Simulation summary

With DFT (PBEsol), we obtain for an ultrathin sheet of PtS2 (platinum(IV) sulfide) a calculated energy band gap of 1.75 eV. With DFT (PBEsol), we obtain for a neutral F vacancy defect (Vac_F) in Mg2LaTe3F in P-6m2, no. 187 (+1.6% biaxial epitaxial strain on (0001) (ordered-phase indexing), 28-atom simulation cell, elemental phases as reference) (remark: doubtful) an E_form of 5.47 eV. With DFT (PBE), we obtain for a thin film exposing the (11-20) face of SrSi2 (strontium disilicide) (around 10 angstroms thick, outermost strontium swapped out for lanthanum) an electronic density of states near the Fermi level (within about 0.2 eV) of 0.420 states/eV per atom. Calculations on the (100) surface plane of Al5P3As2 in Imm2, no. 44 (film thickness 5.9 Å) with DFT (PBEsol) yield an ionization energy of 5.46 eV. Calculations on substitutional Te on the As site (Te_As) (site 3 of 7) in In3Ga2Al2As7 in R3m, no. 160 (Te doping level: 14.3%) with DFT (PBEsol) yield a lattice constant a of 4.182 angstrom, a lattice constant c of 73.52 angstrom, an average distance from the dopant site to its 4 nearest neighbors of 2.817 angstrom and a relative change in volume per atom of 5.776 %. With PBE+D3, we obtain for BaSrCd2 in Fm-3m a calculated energy band gap of 0.00 eV. With MACE-MPA-0 (machine-learned potential), we obtain for the (110) surface plane of CuSn4 in Ccce, no. 68 (film thickness 11.1 Å) a γ_surf of 0.36 J/m^2. With DFT (PBE), we obtain for the (110) surface plane of Mn2ZnAl in P4/mmm, no. 123 (film thickness 3.9 Å) an electronic density of states near the Fermi level (within about 0.2 eV) of 0.899 states/eV per atom, a spin polarization near EF of -53.47 % and a max. atomic spin moment ms of 3.441 μ_B. Calculations on the (11-20) surface plane of RbScO2 in R-3m, no. 166 (film thickness 4.8 Å) with DFT-LDA yield a γ_surf of 1.25 J/m^2. Calculations on the (11-20) surface plane of SrMg2N2 in P-3m1, no. 164 (film thickness 3.6 Å) with rSCAN yield an EA of 2.57 eV. Calculations on LiF (lithium fluoride) with PBE+D3(BJ) yield a calculated energy band gap of 9.24 eV. When it is measured, the band gap is 13.6 eV (direct). With RPBE+D3+U, we obtain for Lu2Zn17 in R-3m, no. 166 an electronic density of states near the Fermi level (within about 0.4 eV) of 0.225 states/eV per atom. Calculations on Pb2HfTiO6 in I4/m, no. 87 with DFT (PBE) yield a V/N of 13.3 Å^3/atom. Calculations on the (010) surface plane of InAl3As4 in Cm, no. 8 (film thickness 8.2 Å) with DFT (PBEsol) yield an ionization energy of 5.31 eV. Calculations on MoS3 (molybdenum trisulphide) in P4/ncc, no. 130 with rev-vdW-DF2 yield a V/N of 23.7 Å^3/atom. With DFT (PBEsol), we obtain for a neutral Ti-on-Hf antisite in HfTiSi4 in Amm2 (30-atom cell) an electronic density of states near the Fermi level (within about 0.4 eV) of 0.283 states/eV per atom. With DFT (PBE), we obtain for In6As2Sb3P in Cm, no. 8 an E_f of 0.01 eV atom⁻¹. With DFT (PBEsol), we obtain for VTaC2 in P4/mmm an electronic density of states near the Fermi level (within about 0.2 eV) of 0.491 states/eV per atom, an average band velocity magnitude at EF of 5.310 10⁵ m/s, a G_VRH of 228.8 GPa, a Hill Young's modulus EH of 557.0 GPa, a second-order elastic constant C11 of 632.6 GPa and a second-order elastic constant C12 of 235.4 GPa. Calculations on AlNbO4 (aluminium niobate) in Cmc2_1, no. 36 with MACE-MPA-0 (machine-learned potential) yield a V/N of 12.5 Å^3/atom. Calculations on zinc-blende indium bismuthide with r2SCAN meta-GGA yield an electronic density of states near the Fermi level (within about 0.4 eV) of 0.077 states/eV per atom. Calculations on the (11-20) surface plane of InGaAsBi in R3m, no. 160 (film thickness 13.2 Å) with r2SCAN meta-GGA yield an ionization energy of 4.55 eV. Calculations on substitutional Au on the Al site (Au_Al) in B2 ScAl (sublattice concentration 1/16) with SevenNet-0 (machine-learned potential) yield a substitution energy of -0.65 eV. Calculations on Al substituting for Zn in ZnCd3O4 in P-43m (1 in 4) with DFT (PBEsol) (remark: doubtful: it includes the strain energy of another functional's geometry) yield a substitution energy of -4.17 eV. With MACE-MPA-0 (machine-learned potential), we obtain for Mg2Co in P6_222, no. 180 a B0 of 65 GPa. With r2SCAN meta-GGA, we obtain for As substituting for S (next to 3 Cd and 1 Hg) in CdHgS2 in R3m (1 in 14) (remark: doubtful) a M_tot per cell of 0.249 μ_B and a max. atomic spin moment ms of 0.053 μ_B. With rSCAN, we obtain for a sheet of GeSb2Se2Te2 in R3m (2 layers) (remark: doubtful) an EA of 5.70 eV. Calculations on rutile germania with HSE06 hybrid DFT yield a calculated largest energy gap near the Fermi level of 3.699 eV and a calculated electronic gap between occupied and empty levels of 3.699 eV. In the lab, GeO2 (P42/mnm) shows a band gap of 4.68 eV (rutile). With DFT (PBEsol), we obtain for the (001) surface plane of MoSi2-type Au2Al (film thickness 13.1 Å) a γ_surf of 1.48 J/m^2. Calculations on hcp metallic lead with DFT (PBE) yield an electronic density of states near the Fermi level (within about 0.2 eV) of 0.568 states/eV per atom and an average band velocity magnitude at EF of 11.16 10⁵ m/s. Calculations on the (001) surface of ZrTi4N5 in I4/m (6.5 Å film) with DFT (PBEsol) yield an E_vac − EF of 2.87 eV. Calculations on the (101) surface plane of Fe2B (diiron boride) in I4/mcm, no. 140 (film thickness 8.0 Å) with DFT-LDA yield a calculated energy band gap of 0.00 eV. Experimentally, bulk Fe2B (I4/mcm) has a band gap of 0 eV (a metal, no gap). With DFT (PBE), we obtain for the (001) surface plane of NiAl (nickel monoaluminide) in Pmmn, no. 59 (film thickness 15.3 Å) an E_vac − EF of 3.88 eV. Experimentally, NiAl (CsCl structure (B2), Pm-3m) has a work function of 4.81 eV ((110) face, photoemission low-energy cutoff).